Task: estimate the PBEsol result for ZnLi2GeO4 (C2/m).
Answer: a 9.743 Å, unit cell dimension b 2.907 Å, unit-cell edge length c 5.134 Å, calculated density 5.031 g/cm^3, mean nearest-neighbor separation 1.967 Å and β angle of the conventional unit cell 101.4 °

Task: estimate the PBEsol result for HfTi3Si2Ge2 (Pm).
Answer: a 5.095 Å, unit cell dimension b 3.697 Å, unit-cell edge length c 6.645 Å, calculated density 6.945 g/cm^3, mean nearest-neighbor separation 2.535 Å and β angle of the conventional unit cell 90.39 °

Q: What does vdW-DF-C09 give for β-GaS (+3% (0001) biaxial strain)?
A: The energy relative to the unstrained structure is 14.88 meV per atom and the half-trace of the in-plane stress tensor (compression negative) is 3.474 GPa.

Task: estimate the SevenNet-0 (machine-learned potential) result for VBiO3 (R3m).
Answer: atomic volume 13.5 A^3/atom

Q: What does PBEsol give for a free-standing 2D crystal of GeSb2Te4?
A: The valence band maximum below the vacuum level is 4.88 eV.

Task: estimate the LDA result for CrScLa2 (Pmm2).
Answer: atomic volume 24.0 A^3/atom

Task: estimate the PBE result for SnAgNa2 (P63/mmc) ([0001] axis strained uniaxially by +0.75%).
Answer: atomic volume 26.8 A^3/atom

Task: estimate the PBEsol result for wurtzite InAs (P63mc) (remark: doubtful).
Answer: shear modulus (VRH average) 24.93 GPa, Hill Young's modulus EH 65.05 GPa, second-order elastic constant C11 91.50 GPa, second-order elastic constant C12 42.77 GPa, second-order elastic constant C13 30.77 GPa and second-order elastic constant C33 108.7 GPa
Measurements on InAs (F-43m) find a shear modulus of 29.5 GPa (isotropic average of measured elastic constants) and a Young's modulus of 74 GPa.

Task: estimate the PBE result for Ga2AsSb (R3m) ([0001] axis strained uniaxially by +3%).
Answer: near-Fermi-level density of states (DOS, window half-width ≈ 0.2 eV) 0.028 states/eV per atom

Task: estimate the PET-OMAD-S (machine-learned potential) result for Ge-IV.
Answer: bulk modulus 60 GPa
When Ge (diamond, Fd-3m) is measured, the bulk modulus is 77.2 GPa (298 K).

Task: estimate the PBEsol result for Ni2PbO3 (Cmmm) (in the PbPd2O3 lattice).
Answer: calculated E_gap 0.00 eV

Task: estimate the LDA result for AlAgSSe (R3m).
Answer: formation energy -0.57 eV/atom

Task: estimate the rSCAN result for LiTlCl3 (Fm-3m).
Answer: atomic volume 33.6 A^3/atom

Q: What does PET-OMat-S (machine-learned potential) give for Sn2Mn3V3 (P-6m2) (+1.6% (0001) biaxial strain)?
A: The energy relative to the unstrained structure is 4.305 meV per atom and the half-trace of the in-plane stress tensor (compression negative) is 2.890 GPa.

Task: estimate the WC result for dolomite-type BaB2TiO6.
Answer: atomic volume 11.9 A^3/atom
As measured, it has a volume of 11.92 Å³/atom (diffraction).

Task: estimate the PBE result for TiSi4C5 (R3m) (biaxially strained by +2.4% in the (11-20) plane, cell otherwise fixed).
Answer: calculated minimum direct energy gap 1.394 eV

Task: estimate the SevenNet-0 (machine-learned potential) result for Ni4VSi10 (R-3m).
Answer: formation energy -0.33 eV/atom

Task: estimate the PBE result for FeSi-type RuSi (pressurized to 6 GPa).
Answer: calculated E_gap 0.23 eV
When RuSi (P213) at ambient pressure is measured, the band gap is 0.26 eV (electrical transport).

Task: estimate the r²SCAN result for SnSi4Ge5 (Imm2) (+2% (001) biaxial strain).
Answer: longest Si bond length in the first coordination shell 2.450 Å and lattice strain perpendicular to the (001) planes -1.452 %

Task: estimate the r²SCAN result for TiGe3O8 (C2/m) (+2% biaxial strain in the (010) plane, other dimensions held).
Answer: harmonic mean of the directional hole effective masses 1.546 m₀, energy relative to the unstrained structure 10.51 meV per atom and half-trace of the in-plane stress tensor (compression negative) 8.925 GPa

Task: estimate the PBE+D3 result for LuBiO3 (P3m1).
Answer: second-order elastic constant C13 99.19 GPa, second-order elastic constant C33 152.0 GPa, second-order elastic constant C44 57.86 GPa, ν_VRH 0.407, polycrystalline longitudinal sound velocity 4.054 km/s and polycrystalline shear wave velocity 1.606 km/s

Q: What does HSE06 give for Pb4SnSe5 (I4/mmm) (+2% biaxial strain in the (001) plane)?
A: The calculated E_gap is 0.61 eV.

Task: estimate the r²SCAN result for IrRe3 (I4/mmm) (-2% (001) biaxial strain).
Answer: atomic volume 14.2 A^3/atom

Task: estimate the PBE result for zinc-blende SiGe.
Answer: atomic volume 22.1 A^3/atom